Simulation summary

Crystal & Symmetry & experimental value & Functional & PBEsol volume at 300 K including vibrational effects [Å3/atom] \\
\hline
RbNaSiF6 & F-43m & - & PBEsol, at 300 K with vibrations & 15.37 \\
O₄ScV & Cmcm & O4ScV (I41/amd): volume 11.79 Å³/atom (296 K, diffraction) & PBEsol, at 300 K with vibrations & 13.03 \\
delafossite AgAlO2 & R-3m & AgAlO2 (P63/mmc): volume 11.09 Å³/atom (diffraction) & PBEsol, at 300 K with vibrations & 11.09 \\
P₂Zn & Pna2₁ & P2Zn (P43212): volume 19.82 Å³/atom (diffraction) & PBEsol, at 300 K with vibrations & 19.50 \\
TbCuO2 & R-3m & - & PBEsol, at 300 K with vibrations & 15.41 \\
C₂PtRb₂ & P3̄m1 & volume 26.08 Å³/atom (diffraction) & PBEsol, at 300 K with vibrations & 26.22 \\
PtZnGa & F-43m & - & PBEsol, at 300 K with vibrations & 17.20 \\
MgO₃Pb & R3c & - & PBEsol, at 300 K with vibrations & 12.28 \\